compound & symmetry & system & functional & remark & result & experimental value \\
\hline
Ni2SnO4 & Fd-3m & - & DFT-r2SCAN & not the ground state & hole effective mass (harmonic mean over directions) 2.046 m_e; largest local spin magnetic moment μ$_{spin}$ 1.673 μ_B & - \\
half-Heusler YNiBi & - & at 2 GPa & DFT-PBEsol & - & cell length a 6.345 angstrom; ρ 9.270 g cm⁻³; mean nearest-neighbor separation 2.748 angstrom; minimum first-shell coordination distance d$_{min}$ of Ni 2.748 angstrom; longest center-to-vertex distance in the Ni coordination polyhedron 2.748 angstrom; volume change -2.075 % & YNiBi (F-43m) at ambient pressure: a = 6.412 Å (polycrystal) \\
Hf$_2$N$_2$S & Immm & -1.2% uniaxial strain along [010] & DFT-PBEsol & - & strain energy E$_s$ 1.833 meV atom⁻¹; σ$_{uniaxial}$ (tensile > 0) -2.867 GPa & - \\
Zr$_3$IrAu$_2$Zn$_3$ & P-62m & - & DFT-PBEsol & without LO-TO splitting & top zone-centre optical mode 221 1/cm & - \\
In$_4$AlAs$_3$Sb$_2$ & R3m & +0.75% biaxial strain in the (0001) plane & DFT-r2SCAN & - & D(E) averaged from about 0.2 eV below to about 0.2 eV above E$_F$ 0.031 states/eV per atom; strain energy E$_s$ 1.139 meV atom⁻¹; average in-plane stress (σ$_{xx}$ + σ$_{yy}$)/2 (tensile > 0) 0.801 GPa & - \\
MnCu2Al & Fm-3m & on the lattice of MnNi2Al & MACE-MPA-0 (machine-learned potential) & - & softest optical mode frequency at q = 0 (negative if unstable) 163.5 1/cm & - \\
ScInS$_2$ & P6$_3$/mmc & -3% biaxial strain in the (0001) plane & DFT-r2SCAN & - & softest optical mode frequency at q = 0 (negative if unstable) 29.98 1/cm & - \\
MgZnSeS & Pna2$_1$ & - & DFT-r2SCAN & - & formation energy from the elements -1.23 eV per atom & - \\
CsBrF$_2$ & R-3m & - & DFT (LDA) & - & theoretical VBM–CBM gap 2.94 eV & - \\
C15 TaV$_2$ & - & +1.6% biaxial strain in the (111) plane & DFT-HSE06 & - & average volume per atom 14.9 A^3/atom & unstrained TaV2 (Fd-3m): volume 15.29 Å³/atom (diffraction) \\
Mg4AuTl & I422 & - & DFT-r2SCAN & - & average volume per atom 22.2 A^3/atom & - \\
Be$_3$ZnSe$_4$ & P-43m & - & LAK & - & average volume per atom 19.1 A^3/atom & - \\
W$_2$SnS$_4$Se$_2$ & P3m1 & - & r2SCAN+rVV10 & - & ρ 6.974 g cm⁻³; mean nearest-neighbor separation 2.542 angstrom; cell length a 3.261 angstrom; unit-cell edge length c 19.97 angstrom; average nearest-neighbor distance at the 6-coordinate Sn site 2.771 angstrom & - \\
KLi$_2$SbS$_4$ & I-42m & - & DFT-HSE06 & - & formation energy from the elements -0.97 eV per atom & - \\
IrRhIn2 & P4/mmm & - & DFT-PBEsol & - & softest optical mode frequency at q = 0 (negative if unstable) 64.41 1/cm & - \\
CdHgZn3S5 & R3m & - & PET-OMat-S+D3(BJ) (machine-learned potential) & - & Voigt–Reuss–Hill shear modulus 24.41 GPa; aggregate Young's modulus Y (VRH) 65.27 GPa; C$_{11}$ 95.73 GPa; C$_{12}$ 50.54 GPa; C$_{13}$ 46.37 GPa; C$_{33}$ 124.8 GPa & - \\